Computed values

| formula | space group | theory | remark | result | expt. |
|---|---|---|---|---|---|
| BiMoO4 | Cmcm, No. 63 | HSE | without scattering by electrons; metallic, and in good metals electrons carry most of the heat; the lattice part leaves out scattering by electrons, so may be too high | lattice contribution to the a-axis thermal conductivity at 300 K (HSE06 + BTE) 5.04 W/m·K; HSE06 phonon thermal conductivity in the b direction at 300 K from Boltzmann transport theory 1.78 W/m·K; HSE06 κ_ph(300 K) along the crystallographic c axis from the Peierls–Boltzmann equation 2.99 W/m·K; direction-averaged LTC in the isotopically pure limit at 300 K (phonon BTE at the HSE06 level) 3.28 W/m·K; κ_L along the highest-κ_L direction (BTE, HSE06, 300 K) 5.04 W/m·K | - |
| ordered Ga0.25Al0.75As | P-43m, No. 215 | HSE | - | lattice contribution to the a-axis thermal conductivity at 300 K (HSE06 + BTE) 48.89 W/m·K; HSE06 phonon thermal conductivity in the b direction at 300 K from Boltzmann transport theory 48.89 W/m·K; HSE06 κ_ph(300 K) along the crystallographic c axis from the Peierls–Boltzmann equation 48.89 W/m·K; Λ_50 at 300 K (phonon BTE, HSE06) 349.7 nm; direction-averaged LTC in the isotopically pure limit at 300 K (phonon BTE at the HSE06 level) 49.62 W/m·K; τ_4ph⁻¹/τ_tot⁻¹ for heat-carrying phonons at T = 300 K (HSE06, Boltzmann equation) 11.1 % | - |
| BiRhS | P213, No. 198 | HSE | - | lattice contribution to the a-axis thermal conductivity at 300 K (HSE06 + BTE) 30.02 W/m·K; HSE06 phonon thermal conductivity in the b direction at 300 K from Boltzmann transport theory 30.02 W/m·K; HSE06 κ_ph(300 K) along the crystallographic c axis from the Peierls–Boltzmann equation 30.02 W/m·K; Λ_50 at 300 K (phonon BTE, HSE06) 474.5 nm; direction-averaged LTC in the isotopically pure limit at 300 K (phonon BTE at the HSE06 level) 30.07 W/m·K; τ_4ph⁻¹/τ_tot⁻¹ for heat-carrying phonons at T = 300 K (HSE06, Boltzmann equation) 5.6 % | - |
| GeW2O8 | P2/c, No. 13 | HSE | - | lattice contribution to the a-axis thermal conductivity at 300 K (HSE06 + BTE) 8.71 W/m·K; HSE06 phonon thermal conductivity in the b direction at 300 K from Boltzmann transport theory 7.11 W/m·K; HSE06 κ_ph(300 K) along the crystallographic c axis from the Peierls–Boltzmann equation 9.74 W/m·K; Λ_50 at 300 K (phonon BTE, HSE06) 70.0 nm; direction-averaged LTC in the isotopically pure limit at 300 K (phonon BTE at the HSE06 level) 8.24 W/m·K; τ_4ph⁻¹/τ_tot⁻¹ for heat-carrying phonons at T = 300 K (HSE06, Boltzmann equation) 3.1 % | - |
| AgZn2GaS4 | I-42m, No. 121 | HSE | - | lattice contribution to the a-axis thermal conductivity at 300 K (HSE06 + BTE) 5.88 W/m·K; HSE06 phonon thermal conductivity in the b direction at 300 K from Boltzmann transport theory 5.88 W/m·K; HSE06 κ_ph(300 K) along the crystallographic c axis from the Peierls–Boltzmann equation 5.31 W/m·K; Λ_50 at 300 K (phonon BTE, HSE06) 136.5 nm; direction-averaged LTC in the isotopically pure limit at 300 K (phonon BTE at the HSE06 level) 5.76 W/m·K; τ_4ph⁻¹/τ_tot⁻¹ for heat-carrying phonons at T = 300 K (HSE06, Boltzmann equation) 22.6 % | - |
| DyGaO3 | Pnma | HSE | - | lattice contribution to the a-axis thermal conductivity at 300 K (HSE06 + BTE) 6.16 W/m·K; HSE06 phonon thermal conductivity in the b direction at 300 K from Boltzmann transport theory 6.47 W/m·K; HSE06 κ_ph(300 K) along the crystallographic c axis from the Peierls–Boltzmann equation 6.75 W/m·K; Λ_50 at 300 K (phonon BTE, HSE06) 49.2 nm; direction-averaged LTC in the isotopically pure limit at 300 K (phonon BTE at the HSE06 level) 6.50 W/m·K; τ_4ph⁻¹/τ_tot⁻¹ for heat-carrying phonons at T = 300 K (HSE06, Boltzmann equation) 8.1 % | - |
| CaCu2O4 | I41/a | HSE | - | lattice contribution to the a-axis thermal conductivity at 300 K (HSE06 + BTE) 12.80 W/m·K; HSE06 phonon thermal conductivity in the b direction at 300 K from Boltzmann transport theory 12.80 W/m·K; HSE06 κ_ph(300 K) along the crystallographic c axis from the Peierls–Boltzmann equation 18.65 W/m·K; Λ_50 at 300 K (phonon BTE, HSE06) 54.1 nm; direction-averaged LTC in the isotopically pure limit at 300 K (phonon BTE at the HSE06 level) 14.92 W/m·K; τ_4ph⁻¹/τ_tot⁻¹ for heat-carrying phonons at T = 300 K (HSE06, Boltzmann equation) 4.0 % | - |
| ordered Sc1.5Al0.5N | P63/mmc, No. 194 | HSE | without scattering by electrons; metallic, and in good metals electrons carry most of the heat; the lattice part leaves out scattering by electrons, so may be too high | lattice contribution to the a-axis thermal conductivity at 300 K (HSE06 + BTE) 13.42 W/m·K; HSE06 phonon thermal conductivity in the b direction at 300 K from Boltzmann transport theory 13.42 W/m·K; HSE06 κ_ph(300 K) along the crystallographic c axis from the Peierls–Boltzmann equation 7.84 W/m·K; direction-averaged LTC in the isotopically pure limit at 300 K (phonon BTE at the HSE06 level) 11.56 W/m·K; κ_L along the highest-κ_L direction (BTE, HSE06, 300 K) 13.42 W/m·K | - |
| GaAlO3 | Pna21, No. 33 | HSE | - | lattice contribution to the a-axis thermal conductivity at 300 K (HSE06 + BTE) 4.52 W/m·K; HSE06 phonon thermal conductivity in the b direction at 300 K from Boltzmann transport theory 3.72 W/m·K; HSE06 κ_ph(300 K) along the crystallographic c axis from the Peierls–Boltzmann equation 4.06 W/m·K; Λ_50 at 300 K (phonon BTE, HSE06) 28.8 nm; direction-averaged LTC in the isotopically pure limit at 300 K (phonon BTE at the HSE06 level) 4.14 W/m·K; τ_4ph⁻¹/τ_tot⁻¹ for heat-carrying phonons at T = 300 K (HSE06, Boltzmann equation) 8.8 % | - |
| iron trialuminide | P42/mnm, No. 136 | HSE | - | lattice contribution to the a-axis thermal conductivity at 300 K (HSE06 + BTE) 11.06 W/m·K; HSE06 phonon thermal conductivity in the b direction at 300 K from Boltzmann transport theory 11.06 W/m·K; HSE06 κ_ph(300 K) along the crystallographic c axis from the Peierls–Boltzmann equation 8.92 W/m·K; Λ_50 at 300 K (phonon BTE, HSE06) 51.4 nm; direction-averaged LTC in the isotopically pure limit at 300 K (phonon BTE at the HSE06 level) 10.37 W/m·K; τ_4ph⁻¹/τ_tot⁻¹ for heat-carrying phonons at T = 300 K (HSE06, Boltzmann equation) 3.3 % | FeAl3 (C2/m): thermal conductivity 7.95 W/(m K) (thin reaction layer between steel and cast Al) |
| BaSiN2 | Cmce, No. 64 | HSE | - | lattice contribution to the a-axis thermal conductivity at 300 K (HSE06 + BTE) 8.75 W/m·K; HSE06 phonon thermal conductivity in the b direction at 300 K from Boltzmann transport theory 3.14 W/m·K; HSE06 κ_ph(300 K) along the crystallographic c axis from the Peierls–Boltzmann equation 8.39 W/m·K; Λ_50 at 300 K (phonon BTE, HSE06) 20.5 nm; direction-averaged LTC in the isotopically pure limit at 300 K (phonon BTE at the HSE06 level) 6.80 W/m·K; τ_4ph⁻¹/τ_tot⁻¹ for heat-carrying phonons at T = 300 K (HSE06, Boltzmann equation) 6.0 % | - |
| manganese thiogallate | I-4, No. 82 | HSE | without scattering by spins | lattice contribution to the a-axis thermal conductivity at 300 K (HSE06 + BTE) 10.26 W/m·K; HSE06 phonon thermal conductivity in the b direction at 300 K from Boltzmann transport theory 10.26 W/m·K; HSE06 κ_ph(300 K) along the crystallographic c axis from the Peierls–Boltzmann equation 14.75 W/m·K; direction-averaged LTC in the isotopically pure limit at 300 K (phonon BTE at the HSE06 level) 11.89 W/m·K; κ_L along the highest-κ_L direction (BTE, HSE06, 300 K) 14.75 W/m·K | - |
| CuMgInTe3 | Cm, No. 8 | HSE | - | lattice contribution to the a-axis thermal conductivity at 300 K (HSE06 + BTE) 5.00 W/m·K; HSE06 phonon thermal conductivity in the b direction at 300 K from Boltzmann transport theory 6.91 W/m·K; HSE06 κ_ph(300 K) along the crystallographic c axis from the Peierls–Boltzmann equation 4.90 W/m·K; Λ_50 at 300 K (phonon BTE, HSE06) 106.1 nm; direction-averaged LTC in the isotopically pure limit at 300 K (phonon BTE at the HSE06 level) 5.76 W/m·K; τ_4ph⁻¹/τ_tot⁻¹ for heat-carrying phonons at T = 300 K (HSE06, Boltzmann equation) 17.0 % | - |
| AgGeON | Pmc21, No. 26 | HSE | - | lattice contribution to the a-axis thermal conductivity at 300 K (HSE06 + BTE) 21.00 W/m·K; HSE06 phonon thermal conductivity in the b direction at 300 K from Boltzmann transport theory 10.50 W/m·K; HSE06 κ_ph(300 K) along the crystallographic c axis from the Peierls–Boltzmann equation 14.24 W/m·K; Λ_50 at 300 K (phonon BTE, HSE06) 47.8 nm; direction-averaged LTC in the isotopically pure limit at 300 K (phonon BTE at the HSE06 level) 15.56 W/m·K; τ_4ph⁻¹/τ_tot⁻¹ for heat-carrying phonons at T = 300 K (HSE06, Boltzmann equation) 13.8 % | - |
| AgHg2InS4 | Cm, No. 8 | HSE | - | lattice contribution to the a-axis thermal conductivity at 300 K (HSE06 + BTE) 0.54 W/m·K; HSE06 phonon thermal conductivity in the b direction at 300 K from Boltzmann transport theory 0.83 W/m·K; HSE06 κ_ph(300 K) along the crystallographic c axis from the Peierls–Boltzmann equation 0.46 W/m·K; Λ_50 at 300 K (phonon BTE, HSE06) 6.1 nm; direction-averaged LTC in the isotopically pure limit at 300 K (phonon BTE at the HSE06 level) 0.62 W/m·K; τ_4ph⁻¹/τ_tot⁻¹ for heat-carrying phonons at T = 300 K (HSE06, Boltzmann equation) 32.0 % | - |
| ZnAl4As4Se | R3m, No. 160 | HSE | - | lattice contribution to the a-axis thermal conductivity at 300 K (HSE06 + BTE) 27.55 W/m·K; HSE06 phonon thermal conductivity in the b direction at 300 K from Boltzmann transport theory 27.55 W/m·K; HSE06 κ_ph(300 K) along the crystallographic c axis from the Peierls–Boltzmann equation 14.91 W/m·K; Λ_50 at 300 K (phonon BTE, HSE06) 111.8 nm; direction-averaged LTC in the isotopically pure limit at 300 K (phonon BTE at the HSE06 level) 23.80 W/m·K; τ_4ph⁻¹/τ_tot⁻¹ for heat-carrying phonons at T = 300 K (HSE06, Boltzmann equation) 11.1 % | - |
| Ag2GaAlTe4 | I-4, No. 82 | HSE | - | lattice contribution to the a-axis thermal conductivity at 300 K (HSE06 + BTE) 2.03 W/m·K; HSE06 phonon thermal conductivity in the b direction at 300 K from Boltzmann transport theory 2.03 W/m·K; HSE06 κ_ph(300 K) along the crystallographic c axis from the Peierls–Boltzmann equation 1.95 W/m·K; Λ_50 at 300 K (phonon BTE, HSE06) 98.5 nm; direction-averaged LTC in the isotopically pure limit at 300 K (phonon BTE at the HSE06 level) 2.01 W/m·K; τ_4ph⁻¹/τ_tot⁻¹ for heat-carrying phonons at T = 300 K (HSE06, Boltzmann equation) 21.6 % | - |
| SiPN3 | P21 | HSE | - | lattice contribution to the a-axis thermal conductivity at 300 K (HSE06 + BTE) 107.89 W/m·K; HSE06 phonon thermal conductivity in the b direction at 300 K from Boltzmann transport theory 119.29 W/m·K; HSE06 κ_ph(300 K) along the crystallographic c axis from the Peierls–Boltzmann equation 112.26 W/m·K; Λ_50 at 300 K (phonon BTE, HSE06) 291.1 nm; direction-averaged LTC in the isotopically pure limit at 300 K (phonon BTE at the HSE06 level) 113.07 W/m·K; τ_4ph⁻¹/τ_tot⁻¹ for heat-carrying phonons at T = 300 K (HSE06, Boltzmann equation) 4.3 % | - |
| monoclinic lutetium oxyfluoride | - | HSE | - | lattice contribution to the a-axis thermal conductivity at 300 K (HSE06 + BTE) 5.30 W/m·K; HSE06 phonon thermal conductivity in the b direction at 300 K from Boltzmann transport theory 7.29 W/m·K; HSE06 κ_ph(300 K) along the crystallographic c axis from the Peierls–Boltzmann equation 8.59 W/m·K; Λ_50 at 300 K (phonon BTE, HSE06) 29.9 nm; direction-averaged LTC in the isotopically pure limit at 300 K (phonon BTE at the HSE06 level) 7.13 W/m·K; τ_4ph⁻¹/τ_tot⁻¹ for heat-carrying phonons at T = 300 K (HSE06, Boltzmann equation) 6.4 % | - |
| Ba4HfO6 | R-3c, No. 167 | HSE | - | lattice contribution to the a-axis thermal conductivity at 300 K (HSE06 + BTE) 1.67 W/m·K; HSE06 phonon thermal conductivity in the b direction at 300 K from Boltzmann transport theory 1.67 W/m·K; HSE06 κ_ph(300 K) along the crystallographic c axis from the Peierls–Boltzmann equation 2.61 W/m·K; Λ_50 at 300 K (phonon BTE, HSE06) 9.2 nm; direction-averaged LTC in the isotopically pure limit at 300 K (phonon BTE at the HSE06 level) 1.99 W/m·K; τ_4ph⁻¹/τ_tot⁻¹ for heat-carrying phonons at T = 300 K (HSE06, Boltzmann equation) 10.6 % | - |
| ordered ZnTe0.5S0.5 | Cm, No. 8 | HSE | - | lattice contribution to the a-axis thermal conductivity at 300 K (HSE06 + BTE) 9.85 W/m·K; HSE06 phonon thermal conductivity in the b direction at 300 K from Boltzmann transport theory 11.51 W/m·K; HSE06 κ_ph(300 K) along the crystallographic c axis from the Peierls–Boltzmann equation 9.87 W/m·K; Λ_50 at 300 K (phonon BTE, HSE06) 163.5 nm; direction-averaged LTC in the isotopically pure limit at 300 K (phonon BTE at the HSE06 level) 10.80 W/m·K; four-phonon contribution to the total scattering rate of heat-carrying phonons at 300 K (HSE06) 14.6 % | - |
| scandium aluminate perovskite | - | HSE | - | lattice contribution to the a-axis thermal conductivity at 300 K (HSE06 + BTE) 10.83 W/m·K; HSE06 phonon thermal conductivity in the b direction at 300 K from Boltzmann transport theory 10.09 W/m·K; HSE06 κ_ph(300 K) along the crystallographic c axis from the Peierls–Boltzmann equation 11.67 W/m·K; Λ_50 at 300 K (phonon BTE, HSE06) 38.3 nm; direction-averaged LTC in the isotopically pure limit at 300 K (phonon BTE at the HSE06 level) 10.90 W/m·K; τ_4ph⁻¹/τ_tot⁻¹ for heat-carrying phonons at T = 300 K (HSE06, Boltzmann equation) 8.0 % | - |
| CuZn2V2O8 | P-1, No. 2 | HSE | without scattering by spins | lattice contribution to the a-axis thermal conductivity at 300 K (HSE06 + BTE) 6.77 W/m·K; HSE06 phonon thermal conductivity in the b direction at 300 K from Boltzmann transport theory 5.81 W/m·K; HSE06 κ_ph(300 K) along the crystallographic c axis from the Peierls–Boltzmann equation 4.02 W/m·K; direction-averaged LTC in the isotopically pure limit at 300 K (phonon BTE at the HSE06 level) 5.56 W/m·K; κ_L along the highest-κ_L direction (BTE, HSE06, 300 K) 7.15 W/m·K | - |
| lithium aluminum selenide | Pna21, No. 33 | HSE | - | lattice contribution to the a-axis thermal conductivity at 300 K (HSE06 + BTE) 8.59 W/m·K; HSE06 phonon thermal conductivity in the b direction at 300 K from Boltzmann transport theory 8.09 W/m·K; HSE06 κ_ph(300 K) along the crystallographic c axis from the Peierls–Boltzmann equation 9.52 W/m·K; Λ_50 at 300 K (phonon BTE, HSE06) 157.0 nm; direction-averaged LTC in the isotopically pure limit at 300 K (phonon BTE at the HSE06 level) 9.11 W/m·K; τ_4ph⁻¹/τ_tot⁻¹ for heat-carrying phonons at T = 300 K (HSE06, Boltzmann equation) 11.9 % | - |
| Zr3Ni3Sb4 | I-43d | HSE | - | lattice contribution to the a-axis thermal conductivity at 300 K (HSE06 + BTE) 4.46 W/m·K; HSE06 phonon thermal conductivity in the b direction at 300 K from Boltzmann transport theory 4.46 W/m·K; HSE06 κ_ph(300 K) along the crystallographic c axis from the Peierls–Boltzmann equation 4.46 W/m·K; Λ_50 at 300 K (phonon BTE, HSE06) 28.5 nm; direction-averaged LTC in the isotopically pure limit at 300 K (phonon BTE at the HSE06 level) 4.80 W/m·K; τ_4ph⁻¹/τ_tot⁻¹ for heat-carrying phonons at T = 300 K (HSE06, Boltzmann equation) 4.4 % | thermal conductivity 4.3 W/(m K) (polycrystal, 295 K, measured total thermal conductivity), thermal conductivity 4.588 W/(m K) (300 K) |
| KScGe2O6 | C2/c | HSE | - | lattice contribution to the a-axis thermal conductivity at 300 K (HSE06 + BTE) 5.10 W/m·K; HSE06 phonon thermal conductivity in the b direction at 300 K from Boltzmann transport theory 4.91 W/m·K; HSE06 κ_ph(300 K) along the crystallographic c axis from the Peierls–Boltzmann equation 5.95 W/m·K; Λ_50 at 300 K (phonon BTE, HSE06) 33.0 nm; direction-averaged LTC in the isotopically pure limit at 300 K (phonon BTE at the HSE06 level) 5.36 W/m·K; τ_4ph⁻¹/τ_tot⁻¹ for heat-carrying phonons at T = 300 K (HSE06, Boltzmann equation) 5.0 % | - |
| ZnAlAsS | R3m | HSE | - | lattice contribution to the a-axis thermal conductivity at 300 K (HSE06 + BTE) 17.93 W/m·K; HSE06 phonon thermal conductivity in the b direction at 300 K from Boltzmann transport theory 17.93 W/m·K; HSE06 κ_ph(300 K) along the crystallographic c axis from the Peierls–Boltzmann equation 17.84 W/m·K; Λ_50 at 300 K (phonon BTE, HSE06) 187.9 nm; direction-averaged LTC in the isotopically pure limit at 300 K (phonon BTE at the HSE06 level) 18.45 W/m·K; τ_4ph⁻¹/τ_tot⁻¹ for heat-carrying phonons at T = 300 K (HSE06, Boltzmann equation) 11.2 % | - |
| CoSn(BO3)2 | R-3 | HSE | without scattering by spins | lattice contribution to the a-axis thermal conductivity at 300 K (HSE06 + BTE) 14.79 W/m·K; HSE06 phonon thermal conductivity in the b direction at 300 K from Boltzmann transport theory 14.79 W/m·K; HSE06 κ_ph(300 K) along the crystallographic c axis from the Peierls–Boltzmann equation 10.84 W/m·K; direction-averaged LTC in the isotopically pure limit at 300 K (phonon BTE at the HSE06 level) 13.89 W/m·K; κ_L along the highest-κ_L direction (BTE, HSE06, 300 K) 14.79 W/m·K | - |
| Lu2MgTe4 | Fd-3m | HSE | - | lattice contribution to the a-axis thermal conductivity at 300 K (HSE06 + BTE) 3.55 W/m·K; HSE06 phonon thermal conductivity in the b direction at 300 K from Boltzmann transport theory 3.55 W/m·K; HSE06 κ_ph(300 K) along the crystallographic c axis from the Peierls–Boltzmann equation 3.55 W/m·K; Λ_50 at 300 K (phonon BTE, HSE06) 154.6 nm; direction-averaged LTC in the isotopically pure limit at 300 K (phonon BTE at the HSE06 level) 3.57 W/m·K; τ_4ph⁻¹/τ_tot⁻¹ for heat-carrying phonons at T = 300 K (HSE06, Boltzmann equation) 12.5 % | - |
| CaZr(AsO4)2 | I-4m2, No. 119 | HSE | - | lattice contribution to the a-axis thermal conductivity at 300 K (HSE06 + BTE) 7.24 W/m·K; HSE06 phonon thermal conductivity in the b direction at 300 K from Boltzmann transport theory 7.24 W/m·K; HSE06 κ_ph(300 K) along the crystallographic c axis from the Peierls–Boltzmann equation 10.79 W/m·K; Λ_50 at 300 K (phonon BTE, HSE06) 28.5 nm; direction-averaged LTC in the isotopically pure limit at 300 K (phonon BTE at the HSE06 level) 8.46 W/m·K; τ_4ph⁻¹/τ_tot⁻¹ for heat-carrying phonons at T = 300 K (HSE06, Boltzmann equation) 5.9 % | - |
| LaCrTeO6 | P-31c, No. 163 | HSE | without scattering by spins | lattice contribution to the a-axis thermal conductivity at 300 K (HSE06 + BTE) 9.24 W/m·K; HSE06 phonon thermal conductivity in the b direction at 300 K from Boltzmann transport theory 9.24 W/m·K; HSE06 κ_ph(300 K) along the crystallographic c axis from the Peierls–Boltzmann equation 6.51 W/m·K; direction-averaged LTC in the isotopically pure limit at 300 K (phonon BTE at the HSE06 level) 8.40 W/m·K; κ_L along the highest-κ_L direction (BTE, HSE06, 300 K) 9.24 W/m·K | - |
| SrAlGeF | P4/nmm | HSE | without scattering by electrons; metallic, and in good metals electrons carry most of the heat; the lattice part leaves out scattering by electrons, so may be too high | lattice contribution to the a-axis thermal conductivity at 300 K (HSE06 + BTE) 7.02 W/m·K; HSE06 phonon thermal conductivity in the b direction at 300 K from Boltzmann transport theory 7.02 W/m·K; HSE06 κ_ph(300 K) along the crystallographic c axis from the Peierls–Boltzmann equation 2.66 W/m·K; direction-averaged LTC in the isotopically pure limit at 300 K (phonon BTE at the HSE06 level) 5.63 W/m·K; κ_L along the highest-κ_L direction (BTE, HSE06, 300 K) 7.02 W/m·K | - |